CsCl-type thallium monoiodide (space group Pm-3m)
functional: HSEsol
volume: 35.9 Å³/atom
experiment: volume = 36.99 Å³/atom (diffraction)

L12 trinickel aluminide
functional: PBE+D3
bulk modulus: 200 GPa
experiment: bulk modulus = 179.3 GPa (L1_2)

monoclinic Zn2Te3O8 (space group C2/c)
functional: r2SCAN
remark: of the electrons alone, at long wavelengths
refractive index: 2.02
birefringence: 0.251

NaSi3BO8 (space group P-1), on the r2SCAN structure
functional: RPA
remark: Reuss's bound; only a stand-in for this quantity
bulk modulus: 68 GPa
experiment: bulk modulus = 69 GPa (reedmergnerite, single crystal, high-pressure X-ray diffraction)

cooperite (platinous sulfide), on the r2SCAN structure
functional: PBEsol-1/2
calculated band gap: 0.61 eV
experiment: optical gap = 0.8 eV (298 K)

Na2Zn3(SeO3)4 (space group C2/c)
functional: BEEF-vdW
volume: 15.5 Å³/atom
experiment: volume = 14.16 Å³/atom (293 K, diffraction)

hexagonal potassium tetrasilicate (space group P6_3/m)
functional: MS2
lattice constant a: 6.610 Å
lattice constant c: 9.531 Å
experiment: a = 6.612, c = 9.51 Å (diffraction)

monoclinic Ag2MoI4O14 (space group C2/c)
functional: BEEF-vdW
lattice constant a: 13.075 Å
lattice constant b: 6.000 Å
lattice constant c: 17.982 Å
cell angle β: 98.20 degrees

rock-salt SmTe (space group Fm-3m), 4f electrons in the valence
functional: PBEsol+U
magnetic moment: 3.00 μB/atom

δ-YH2 (space group Fm-3m)
functional: HSE06+D3
volume: 11.2 Å³/atom
experiment: volume = 11.71 Å³/atom (diffraction)

tetragonal zirconium silicon sulfide (space group P4/nmm)
functional: SCAN
lattice constant a: 3.548 Å
lattice constant c: 8.131 Å
experiment: a = 3.55, c = 8.07 Å (PbFCl type, X-ray diffraction)

orthorhombic barium zinc oxysulfide (space group Cmcm)
functional: PBE
lattice constant a: 3.975 Å
lattice constant b: 13.029 Å
lattice constant c: 6.168 Å
experiment: a = 3.962, b = 12.854, c = 6.117 Å (240 K, diffraction, on the paper's own axes)

monoclinic zinc tungsten oxide (space group P2/c)
functional: revTPSS
volume: 11.1 Å³/atom
experiment: volume = 11.03 Å³/atom (diffraction)

delta′-LiAl3 (space group Pm-3m)
functional: LDA
bulk modulus: 70 GPa

antifluorite diberyllium carbide
functional: PBE0
formation energy: -0.29 eV/atom
experiment: formation enthalpy = -28 kcal/mol (cubic)

hexagonal lutetium manganite (space group P6_3cm)
functional: r2SCAN+rVV10
lattice constant a: 5.983 Å
lattice constant c: 11.373 Å
experiment: a = 6.038, c = 11.361 Å (293 K, diffraction)

trigonal Mn2ZnAs2 (space group P-3m1), on the r2SCAN structure
functional: LC-ωPBE
calculated least direct gap: 5.34 eV

γ-copper monoiodide (space group F-43m)
functional: HSE06
lattice constant a: 6.095 Å
experiment: a = 6.06 Å (zincblende)

rocksalt magnesium monoxide
functional: r2SCAN0
static dielectric constant: 9.2
experiment: static permittivity = 9.6 (298 K)

cubic osmium diselenide (space group Pa-3)
functional: r2SCAN+rVV10, corrected for spin-orbit coupling
formation energy: -0.28 eV/atom
experiment: formation enthalpy = -0.4149 eV/atom (298.15 K)

NaAl11O17 (space group P63/mmc)
functional: PBEsol
formation energy: -3.01 eV/atom

hexagonal Lu5Si3 (space group P6_3/mcm)
functional: optB86b-vdW
lattice constant a: 8.172 Å
lattice constant c: 6.095 Å
experiment: a = 8.21, c = 6.14 Å (Mn5Si3 type)

huntite-type gadolinium ferroborate, on the r2SCAN+U structure
functional: CAM-B3LYP
calculated least direct gap: 6.95 eV

rhombohedral cesium trichlorogermanate (space group R3m), on the r2SCAN+rVV10 structure
functional: evGW0
calculated band gap: 3.57 eV

monoclinic CuNb3O8 (space group P2_1/c), on the r2SCAN structure
functional: HSE06
calculated least direct gap: 1.86 eV
experiment: smallest direct gap = 1.45 eV (powder, optical absorption edge)

NZP-type RbTi2(PO4)3
functional: r2SCAN+rVV10
volume: 13.1 Å³/atom
experiment: volume = 12.97 Å³/atom (295 K, diffraction)

rhombohedral SnP2S6 (space group R3)
functional: revPBE+D3
formation energy: -0.32 eV/atom

rhombohedral lithium orthomolybdate (space group R-3)
functional: LDA
longitudinal speed of sound: 4.61 km/s
transverse speed of sound: 2.19 km/s
Debye temperature: 309 K

Ni2Si (space group Pnma)
functional: HSEsol
bulk modulus: 217 GPa
experiment: bulk modulus = 147 GPa (orthorhombic Pbnm, x-ray diffraction)

orthorhombic thorium monosilicide (space group Pnma)
functional: r2SCANh
formation energy: -0.77 eV/atom
experiment: formation enthalpy = -30.6 kcal/mol (298 K)

rocksalt thulium monoarsenide (space group Fm-3m)
functional: revPBE
lattice constant a: 5.779 Å
experiment: a = 5.711 Å (diffraction)

wurtzite beryllium monoxide (space group P6_3mc)
functional: B3LYP
bulk modulus: 221 GPa
experiment: bulk modulus = 224.4 GPa (wurtzite, 298 K, adiabatic, Hill average from single-crystal constants, ultrasonic pulse)